Calculated properties

Compound & Symmetry & Case & expt. & Method & Remark & V/N [Å³ per atom] \\
\hline
orthorhombic Pd3Al & Cmmm & - & - & PET-OMat-S (machine-learned potential) & - & 15 \\
TaVAl6 & Cmmm & - & - & GGA-PBEsol & - & 15 \\
tetragonal SrAuNiBiSb & P4/nmm & - & - & GGA-PBEsol & - & 23 \\
cubic SiO2 (silicon(IV) oxide) & Ia-3d & +1.5% biaxial strain in the (111) plane & unstrained SiO2 (P3221): volume = 12.56 Å³/atom (diffraction) & BKS (force field) & - & 18 \\
Nb2Mo2S7Se & P3m1 & - & - & rev-vdW-DF2 & - & 19 \\
tetragonal MgMnSi & P4/nmm & - & - & r2SCAN meta-GGA & - & 16 \\
CaAuBi & P63/mmc & at 2 GPa & CaAuBi (F-43m) at ambient pressure: volume = 26.80 Å³/atom (diffraction) & BEEF-vdW & - & 28 \\
monoclinic Ba2Si3O8 (dibarium trisilicate) & P21 & +0.75% biaxial strain in the (001) plane & unstrained Ba2Si3O8 (P21): volume = 15.67 Å³/atom (diffraction) & GGA-PBEsol & - & 16 \\
monoclinic HfCr3C2N2 & C2/m & - & - & HSE06 hybrid DFT & - & 9 \\
ZrS & P4/nmm & - & volume = 19.88 Å³/atom (diffraction) & GFN1-xTB (tight binding) & - & 20 \\
hexagonal Ta2Nb2MoP5 & P-6m2 & P-6m2 order with 20% unlike pairs & - & PET-OMAD-S (machine-learned potential) & - & 15 \\
CuHg2GaTe4 & I-4 & - & - & r2SCAN meta-GGA & - & 31 \\
tetragonal GaPdMn2N & P4/mmm & - & - & MS-PBEl & not the ground state; doubtful: it relaxed to a cell whose proportions differ from the given one's by over 8% & 13 \\
LiZr4TiGe4 & P4/m & - & - & r2SCAN meta-GGA & - & 18 \\
orthorhombic Cr2WCo5 & Cmmm & - & - & HSE06 hybrid DFT & doubtful: the cell isn't fully relaxed & 13 \\
rhombohedral In2Ga3Al2P7 & R3m & - & - & GGA-PBEsol & - & 22 \\
cubic Ag7In & Fm-3m & - & - & r2SCAN meta-GGA & - & 18 \\
AcFeO6Br & P312 & - & - & SevenNet-0 (machine-learned potential) & - & 14 \\
Li6PO5I & F-43m & +2% biaxial strain in the (001) plane & - & MS0 & - & 11 \\
Na4WO5 & I4 & - & - & HSE06 hybrid DFT & - & 13 \\
orthorhombic HfWTi2Si4 & Pmm2 & at 6 GPa & - & r2SCAN meta-GGA & - & 15 \\
orthorhombic SrHfSe3 (strontium hafnium selenide) & Cmcm & - & - & GGA-PBEsol & - & 26 \\
tetragonal ordered TaW0.8Mo0.2 & P4/mmm & - & - & r2SCAN-L & - & 17 \\
triclinic PdTe2Br6 & P-1 & - & - & rVV10 & - & 33 \\